DFT results

DFT (PBE) gives the Zr_{La} defect in La2Pd5Au5 [P-3m1, #164] (1 of 6 replaced) a cell length a of 5.467 angstrom, a c-axis lattice parameter of 9.232 angstrom, a mean distance between the dopant and its 19 nearest neighbours of 3.478 angstrom and an atomic volume change ΔΩ/Ω0 of -1.333 %.

HSE06@PBE gives the (001) SnS2 surface [Fd-3m, #227] (7.8 Å thick layer) a conduction band minimum below the vacuum level of 4.65 eV. In the lab, SnS2 (2H polytype, hexagonal layered, P-3m1) shows an electron affinity of 4.16 eV (single crystal, (001) face, 300 K, IPES and XPS secondary electron cut-off).

DFT (PBE) gives AlInPAs [Pm, #6] a ΔE_mix vs. R3m In2PAs and R3m Al2PAs of 15.35 meV per atom.

r2SCAN+rVV10 gives a neutral N vacancy (next to 4 Ti and 2 Zr) in ZrTiN2 [Pmmn] (32-atom cell, from the pure elements) (remark: doubtful: it includes the strain energy of another functional's geometry) a defect formation enthalpy ΔHf of 3.56 eV.